double perovskite Sr2NdTaO6: theory against experiment

Volume: calculated: r2SCAN meta-GGA 14.79 Å³/atom | measured: 14.67 Å³/atom (diffraction)